Computed values

Sc2V3C4 (I4/m); r²SCAN; calculated band gap E_g 0.00 eV
Ag₃SbSe₂S₂ (No. 5); r2SCAN+rVV10 (remark: another defect is cheaper); formation energy of the most stable exchange antisite pair 2.18 eV
calcite-type GaBO₃; HSE06; calculated smallest valence-to-conduction band separation at the same k-point 6.24 eV; D_calc 4.98 g/cm³; energy relative to the most stable decomposition products -8 meV atom⁻¹
Ag4MgCd8In3Se15I (Pm), (010) surface; r²SCAN; γ_surf 0.33 J/m^2
TlSbO2 (Pbcm); r2SCAN+rVV10; ΔE_f -1.14 eV/atom
P₃N₃F₆ (No. 62); r2SCAN+rVV10; calculated smallest valence-to-conduction band separation at the same k-point 6.69 eV
Hf₄AgB₆Bi (No. 156); PBEsol; D_calc 11.73 g/cm³; energy relative to the most stable decomposition products 58 meV atom⁻¹; N(E_F) 0.19 per eV per atom
NiAl₂GeO₆ (No. 146), (0001) surface plane; r2SCAN+U (remark: may be polar); γ_surf 1.93 J/m^2
ordered GeTe₀.₅Se₁.₅ (No. 35); r2SCAN+rVV10; atomic volume 27.8 Å³ per atom
LiSn₄Se₈ (No. 160), (0001) surface plane; r²SCAN; γ_surf 0.07 J/m^2
Ca2IrPd7Al2 (Pmmm), interstitial B; revTPSS; difference in total cell magnetic moment (with minus without one interstitial B atom) 0.00 Bohr magnetons
Cs₂SrF₄ (No. 139); r2SCAN+rVV10; D_calc 4.36 g/cm³; energy relative to the most stable decomposition products 27 meV atom⁻¹; cohesive energy 4.48 eV/atom
Sn₃Se₂S (No. 62); r2SCAN+rVV10; atomic volume 26.4 Å³ per atom
Sr₈Al₁₂AsO₂₄I (No. 215); r²SCAN; ΔE_f -3.18 eV/atom
ordered Cs₀.₅Na₀.₅CaLu₃O₆ (No. 12); r²SCAN; ΔE_f -3.38 eV/atom
ordered Ga₀.₅Al₀.₅IrTe₄ (No. 8); r2SCAN+D4; atomic volume 29.0 Å³ per atom
Li₂MgAl₂₀ (No. 139); r²SCAN; energy relative to the most stable decomposition products 25 meV atom⁻¹; N(E_F) 0.34 per eV per atom
Sr₁₀As₂S₇ (No. 14); r²SCAN; D_calc 3.72 g/cm³; energy relative to the most stable decomposition products 20 meV atom⁻¹; cohesive energy 4.48 eV/atom
MnFe3N4 (R3m); r²SCAN; net spin moment 0.00 Bohr magnetons per atom
Ba₅Bi₂S₂ (No. 36); r2SCAN+rVV10; calculated band gap E_g 0.62 eV
ZnTiTeO6 (P312); r²SCAN; bulk modulus K 144 GPa
Cs₂PtTe₂ (No. 12); r2SCAN+rVV10; atomic volume 37.5 Å³ per atom
KLaTi₃Bi₃Sb₂ (No. 12); r2SCAN+rVV10; atomic volume 26.9 Å³ per atom
Cs₂K (No. 136), (111) surface plane; r²SCAN; γ_surf 0.08 J/m^2
CsK3Si2As4 (Pmma); HSE06; calculated band gap E_g 1.30 eV
Er₃Ru₂GaGe₂ (No. 12); r²SCAN; bulk modulus K 110 GPa
SnTa₂O₆ (No. 15); HSE06; atomic volume 13.0 Å³ per atom [measured: SnTa2O6 (Cc): volume = 12.85 Å³/atom (diffraction)]
PdAuRe₂N₄ (No. 6); r²SCAN; surface energy of the easiest face's energetically favored termination at the upper limit of the N chemical potential 1.34 J/m^2
Ti₂ZnAl (No. 123), (102) surface plane; PBEsol; γ_surf 1.94 J/m^2
Mg₃S₈ (No. 148); r2SCAN+rVV10; D_calc 2.48 g/cm³; energy relative to the most stable decomposition products 171 meV atom⁻¹; cohesive energy 3.49 eV/atom; N(E_F) 0.28 per eV per atom
Ba₄MgHf₃O₁₁ (No. 47); r²SCAN; net spin moment 0.00 Bohr magnetons per atom
CsSc6Zr3Te12 (P-62m); r2SCAN+rVV10; D_calc 5.23 g/cm³; energy relative to the most stable decomposition products 68 meV atom⁻¹; cohesive energy 4.67 eV/atom; N(E_F) 0.65 per eV per atom